| Compound | Symmetry | Case | Theory | Remark | Volume per atom [A^3/atom] | experiment |
|---|---|---|---|---|---|---|
| AlGa2P2N | P3m1 | - | DFT (PBEsol) | - | 17.1 | - |
| ordered Ga0.5Al0.5N | C2/m | - | DFT (r2SCAN) | - | 8.8 | - |
| tantalum pentoxide | Pmmn | - | DFT (r2SCAN) | - | 13.8 | Ta2O5 (Pmmm): volume 12.73 Å³/atom (diffraction) |
| Al3P2As | Cc | - | PET-MAD-S 1.6 (machine-learned potential) | - | 21.3 | - |
| SnSi5C6 | P31m | - | WC | - | 11.2 | - |
| Au3Fe | C2/m | - | SevenNet-0 (machine-learned potential) | doubtful: it relaxed to a cell whose proportions differ from the given one's by over 8% | 16.7 | - |
| WS3 | Pm-3m | +1.5% biaxial strain in the (001) plane | DFT (PBEsol) | - | 25.6 | - |
| ordered Cd0.6Zn0.4S0.6Se0.4 | Cm | - | Stillinger-Weber (force field) | - | 23.8 | - |
| Al2In2O3S3 | R3 | at p = 15 GPa | MACE-MPA-0 (machine-learned potential) | - | 12.8 | - |
| ordered Mg0.4Zn0.6Se0.2Te0.8 | R3m | - | PET-OMAD-S+D3(BJ) (machine-learned potential) | - | 27.7 | - |
| rutile hafnium oxide | P42/mnm | - | vdW-DF-cx | - | 12.5 | HfO2 (P21/c): volume 11.53 Å³/atom (diffraction) |
| Cu3AgAs4S4 | Pm | (001) in-plane biaxial strain of -3% | PET-OMat-S (machine-learned potential) | - | 20.0 | - |
| Hf3TaTi2N6 | C2/m | - | PET-OMAD-S (machine-learned potential) | - | 10.6 | - |
| Ga2NP | P3m1 | - | DFT (PBE) | - | 16.1 | - |
| wurtzite aluminum antimonide | P63mc | - | DFT (PBEsol) | - | 29.1 | AlSb (F-43m): volume 28.86 Å³/atom (diffraction) |
| ordered PbGe0.5Si0.5O4 | C2/m | - | PET-MAD-S 1.6 (machine-learned potential) | - | 11.2 | - |